Simulation summary

Compound	Space group	Case	Theory	Mean atomic volume [Å3/atom]	lab value
orthorhombic Ta2O5 (tantalum oxide)	No. 59	(001) biaxial strain, ε = +1.5%	SevenNet-l3i5+D3(BJ) (machine-learned potential)	14.4	unstrained Ta2O5 (Pmmm): volume = 12.73 Å³/atom (diffraction)